{"compound": "NbAuAl", "space_group": "P-6m2", "method": "r2SCAN", "density [g/cm^3]": 10.40, "average nearest-neighbor distance ⟨dNN⟩ [Å]": 2.672, "a-axis lattice constant [Å]": 4.386, "lattice constant c [Å]": 3.037, "Nb-site bond length averaged over the 14 nearest neighbours [Å]": 2.965}
{"compound": "CuIrS2", "space_group": "R-3m", "method": "HSE06", "density [g/cm^3]": 7.177, "average nearest-neighbor distance ⟨dNN⟩ [Å]": 2.212, "a-axis lattice constant [Å]": 3.595, "lattice constant c [Å]": 19.84, "Cu-site bond length averaged over the 2 nearest neighbours [Å]": 2.159}
{"compound": "TaPdGe", "space_group": "P63mc", "method": "r2SCAN", "density [g/cm^3]": 12.54, "average nearest-neighbor distance ⟨dNN⟩ [Å]": 2.606, "a-axis lattice constant [Å]": 4.327, "lattice constant c [Å]": 5.879, "Ta-site bond length averaged over the 14 nearest neighbours [Å]": 2.908}
{"compound": "Lu2InS", "space_group": "R-3m", "method": "r2SCAN", "density [g/cm^3]": 8.983, "average nearest-neighbor distance ⟨dNN⟩ [Å]": 2.777, "a-axis lattice constant [Å]": 3.696, "lattice constant c [Å]": 23.29, "Lu-site bond length averaged over the 3 nearest neighbours [Å]": 2.658}
{"compound": "ScAg2Si2", "space_group": "I4/mmm", "method": "PBEsol", "density [g/cm^3]": 6.192, "average nearest-neighbor distance ⟨dNN⟩ [Å]": 2.513, "a-axis lattice constant [Å]": 3.976, "lattice constant c [Å]": 10.75, "Sc-site bond length averaged over the 16 nearest neighbours [Å]": 3.184}
{"compound": "Al4NAs2P", "space_group": "I-4", "method": "r2SCAN", "density [g/cm^3]": 3.428, "average nearest-neighbor distance ⟨dNN⟩ [Å]": 2.127, "a-axis lattice constant [Å]": 5.308, "lattice constant c [Å]": 10.41, "P-site bond length averaged over the 4 nearest neighbours [Å]": 2.352}
{"compound": "AgCuZnPbTe4", "space_group": "I-4", "method": "r2SCAN", "density [g/cm^3]": 6.350, "average nearest-neighbor distance ⟨dNN⟩ [Å]": 2.648, "a-axis lattice constant [Å]": 6.331, "lattice constant c [Å]": 12.45, "Pb-site bond length averaged over the 4 nearest neighbours [Å]": 2.942}
{"compound": "K2BaCdBiSb", "space_group": "I212121", "method": "PBEsol", "density [g/cm^3]": 4.685, "average nearest-neighbor distance ⟨dNN⟩ [Å]": 3.337, "a-axis lattice constant [Å]": 7.381, "length of lattice vector b [Å]": 7.389, "lattice constant c [Å]": 17.12, "Ba-site bond length averaged over the 12 nearest neighbours [Å]": 3.652}
{"compound": "MgGe2S2Se", "space_group": "Immm", "method": "HSE06", "density [g/cm^3]": 4.332, "average nearest-neighbor distance ⟨dNN⟩ [Å]": 2.682, "a-axis lattice constant [Å]": 3.846, "length of lattice vector b [Å]": 5.416, "lattice constant c [Å]": 11.51, "Ge-site bond length averaged over the 6 nearest neighbours [Å]": 2.736}
{"compound": "BAl3P3Sb", "space_group": "P3m1", "method": "r2SCAN", "density [g/cm^3]": 3.132, "average nearest-neighbor distance ⟨dNN⟩ [Å]": 2.277, "a-axis lattice constant [Å]": 3.816, "lattice constant c [Å]": 12.88, "B-site bond length averaged over the 4 nearest neighbours [Å]": 2.212}
{"compound": "LaSeO", "space_group": "I4/mmm", "method": "r2SCAN", "density [g/cm^3]": 5.804, "average nearest-neighbor distance ⟨dNN⟩ [Å]": 2.388, "a-axis lattice constant [Å]": 4.123, "lattice constant c [Å]": 15.74, "average Se-site bond length (first coordination sphere) [Å]": 2.366}
{"compound": "WCo3In2", "space_group": "P4/mmm", "method": "r2SCAN", "density [g/cm^3]": 11.60, "average nearest-neighbor distance ⟨dNN⟩ [Å]": 2.621, "a-axis lattice constant [Å]": 2.853, "lattice constant c [Å]": 10.38, "Co-site bond length averaged over the 12 nearest neighbours [Å]": 2.723}
{"compound": "HfInSeS", "space_group": "R3m", "method": "PBEsol", "density [g/cm^3]": 7.354, "average nearest-neighbor distance ⟨dNN⟩ [Å]": 2.736, "a-axis lattice constant [Å]": 3.558, "lattice constant c [Å]": 24.98, "Hf-site bond length averaged over the 6 nearest neighbours [Å]": 2.596}
{"compound": "double perovskite Ba2ScTaO6", "observed": "a = 8.226 Å (powder, synchrotron X-ray diffraction)", "method": "HSE06", "density [g/cm^3]": 7.132, "average nearest-neighbor distance ⟨dNN⟩ [Å]": 2.189, "a-axis lattice constant [Å]": 5.813, "lattice constant c [Å]": 8.221, "Sc-site bond length averaged over the 6 nearest neighbours [Å]": 2.117}
{"compound": "Ga5AlAs2Sb4", "space_group": "P3m1", "method": "r2SCAN", "density [g/cm^3]": 5.202, "average nearest-neighbor distance ⟨dNN⟩ [Å]": 2.561, "a-axis lattice constant [Å]": 4.241, "lattice constant c [Å]": 20.75, "As-site bond length averaged over the 4 nearest neighbours [Å]": 2.531}
{"compound": "Li2TeI3Br3", "space_group": "Cm", "method": "HSE06+D3", "density [g/cm^3]": 4.267, "average nearest-neighbor distance ⟨dNN⟩ [Å]": 2.723, "a-axis lattice constant [Å]": 7.050, "length of lattice vector b [Å]": 12.17, "lattice constant c [Å]": 6.917, "β angle of the conventional unit cell [°]": 92.14}